When MgSiO3 [R3c] (+1.5% uniaxial strain along [0001]) is calculated with rigid-ion Morse (force field), the strain energy per atom is 1.748 meV/atom and the σ (uniaxial, tension positive) is 4.119 GPa.
When Cu4SbAs [P4mm] (+2.25% biaxial strain in the (001) plane) is calculated with PET-MAD-S 1.6 (machine-learned potential), the mean atomic volume is 15.4 Å³/atom.
When InAgO [Cmme] is calculated with PW91 (remark: doubtful: the average over energy may be far from the value at the Fermi level itself, and can even change the other way), the average DOS within approximately ±0.4 eV of the Fermi level is 0.135 states/eV per atom.
When AlMoTi2 [Fm-3m] is calculated with rev-vdW-DF2, the average DOS within approximately ±0.2 eV of the Fermi level is 0.708 states/eV per atom and the mean Fermi velocity ⟨vF⟩ is 3.142 10⁵ m/s.
When a nanosheet of SnHfSe4 (+2% uniaxial strain along a shortest lattice vector) is calculated with LDA, the average DOS within approximately ±0.2 eV of the Fermi level is 0.231 states/eV per atom.
When TaSi5C3Ge3 [Pm] is calculated with WC, the average DOS within approximately ±0.4 eV of the Fermi level is 0.306 states/eV per atom.
When O1-NiO2 [P-3m1] (+1.5% biaxial strain in the (0001) plane) is calculated with PBE+D3(BJ), the calculated electronic band gap is 0.71 eV.
When CsSnI3 [P4/mbm] is calculated with PBEsol (remark: doubtful: the gap is so narrow that the bands may be inverted), the electron effective mass is 0.07 m_e.
When Co3Ni4Cu [P4mm] is calculated with PBE, the mean atomic volume is 11.0 Å³/atom.
We ran r²SCAN+rVV10 on 1T-SnSSe (at 3 GPa) and found that its calculated electronic band gap is 0.72 eV. As measured, SnSSe (alloy, P-3m1) has a band gap of 1.59 eV (nanostructure, diffuse reflectance).
When LuYSi2O7 [C2] (at 3 GPa) is calculated with PBEsol, the static dielectric constant κ is 9.0.
When a nanosheet of Ge2SeTe (+1% biaxial strain in its plane) is calculated with r²SCAN+rVV10, the electron effective mass is 0.14 m_e.
We ran PET-MAD-S 1.6 (machine-learned potential) on a sheet of PbTiCl3I3 (+0.8% biaxial strain in its plane) and found that its strain energy per atom is 0.310 meV/atom and its mean normal membrane stress (tension positive) is 0.103 N/m.
When MgZnSe2 [Imma] is calculated with PBEsol, the ρ is 5.328 g/cm^3, the nearest-neighbor distance averaged over all atoms is 2.655 Å, the unit-cell parameter a is 7.582 Å, the lattice parameter b is 10.73 Å and the unit-cell parameter c is 7.588 Å.
When TaSiC2 [P3m1] is calculated with PBEsol, the average DOS within approximately ±0.4 eV of the Fermi level is 0.315 states/eV per atom.
We ran rVV10 on Ge4S2TeSe [Pm] and found that its E_f is -0.28 eV atom⁻¹.
When CuAu-type GaInP2 is calculated with PBE, the Voigt–Reuss–Hill shear modulus is 39.15 GPa, the E_Hill is 98.26 GPa, the elastic constant C11 is 125.7 GPa, the elastic constant C12 is 24.49 GPa and the elastic constant C13 is 49.09 GPa.
We ran PBE on Cr8Ti2ZrHf [P3m1] (on the lattice of HfZrTi2W8) (remark: doubtful) and found that its average DOS within approximately ±0.4 eV of the Fermi level is 1.217 states/eV per atom, its spin polarization near the Fermi level is 1.84 % and its maximum local spin moment is 1.752 μ_B.
When SrLi2SiO4 [P3121] (at 10 GPa) is calculated with PBEsol, the mean atomic volume is 10.3 Å³/atom.
When wurtzite AlP (-1% biaxial strain in the (0001) plane) is calculated with r²SCAN (remark: without LO-TO splitting), the maximum zone-center phonon frequency (no LO-TO splitting) is 449 1/cm.
When SnHfSr2O6 [P4/mmm] is calculated with GLLB-SC, the electron effective mass is 0.37 m_e.
When Cu2FeTiSe4 [I-42m] is calculated with PBEsol, the calculated electronic band gap is 0.00 eV.
We ran LDA on Fe2LaGe2 [I4/mmm] and found that its average DOS within approximately ±0.2 eV of the Fermi level is 0.765 states/eV per atom.
We ran PBE+D3(BJ) on PtSTe [P-6m2] and found that its mean atomic volume is 20.6 Å³/atom.